Computed values

Within r2SCAN, rhombohedral Cu$_{5}$Si (pentacopper silicide) in R32 (on the lattice of Cu5Ge) (remark: without LO-TO splitting) is found to have a highest zone-center phonon of 258 cm⁻¹.

orthorhombic La$_{2}$NiZn in Amm2 (-1.5% biaxial strain in the (001) plane) was studied in r2SCAN, where its lowest optical phonon at the zone centre (negative if imaginary) equals 54.21 cm⁻¹.

trigonal HfSnS$_{2}$Se$_{2}$ in P$\bar{3}$m1 (-1% biaxial strain in the (0001) plane) was studied in PBE0, where its theoretical smallest direct gap equals 2.329 eV.

Within CHGNet 0.3.0 (machine-learned potential), NbAs in I41md (-1% biaxial strain in the (110) plane) is found to have a volume of 18 Å³ per atom. When unstrained NbAs (I41md) is measured, the volume is 17.39 Å³/atom (diffraction).

Within PET-OMat-S (machine-learned potential), orthorhombic ordered Cd$_{0.5}$Hg$_{0.5}$Se$_{0.25}$Te$_{0.75}$ in Pmm2 is found to have a bulk modulus of 35 GPa.

Within PBEsol, trigonal LiAlTe$_{2}$ (lithium aluminum telluride) in P$\bar{3}$m1 is found to have an elastic Debye temperature of 247.1 K.

cubic Cu$_{7}$Sn in Fm$\bar{3}$m was studied in r2SCAN (remark: without LO-TO splitting), where its highest zone-center phonon equals 258 cm⁻¹.

Within PBEsol, Au2CuIn in I4/mmm is found to have an elastic Debye temperature of 154.2 K.

monoclinic ordered SrSe$_{0.4}$S$_{0.4}$Te$_{0.2}$ in Cm was studied in PBEsol, where its hole mass (harmonic mean over directions) equals 0.437 m_e, its highest zone-centre vibration of the computed cell equals 215.3 cm⁻¹ and its energy of mixing from Sr5Se4Te and Sr5S4Te in the I4/m structure equals 4.108 meV/atom.

Within r2SCAN, post-perovskite MgGeO3 in Cmcm (remark: without LO-TO splitting) is found to have a highest zone-center phonon of 755 cm⁻¹. In the lab, MgGeO3 (R-3) shows a highest zone-centre phonon of 719 cm⁻¹ (powder, 293 K, Raman spectroscopy).

tetragonal LaLuV$_{2}$O$_{8}$ in I$\bar{4}$m2 (+1% biaxial strain in the (001) plane) was studied in r2SCAN, where its energy relative to the unstrained cell equals 1.912 meV/atom and its mean in-plane stress, positive in tension equals 2.141 GPa.

tetragonal ordered FeAl$_{0.25}$Ga$_{0.75}$Ge in I4mm was studied in SevenNet-l3i5 (machine-learned potential), where its transverse speed of sound in a polycrystal equals 2.250 km/s and its elastic Debye temperature equals 307.7 K.

Within DD-RSH-CAM, monoclinic K$_{2}$BaCd$_{2}$O$_{4}$ in C2/m is found to have a theoretical smallest direct gap of 4.241 eV.

MnZn2CoSe4 in P-42m (+1.5% uniaxial strain along [001]) was studied in TM, where its largest spin moment on one atom equals 4.141 μB.

Within r²SCAN+D3(BJ), triclinic ordered Si$_{0.75}$Ge$_{0.25}$S$_{2}$ in P1 is found to have an electron effective mass of 1.00 electron masses.

Within HSE06, rhombohedral Au$_{8}$OF$_{6}$ in R$\bar{3}$ is found to have a lowest optical phonon at the zone centre (negative if imaginary) of -26.23 cm⁻¹.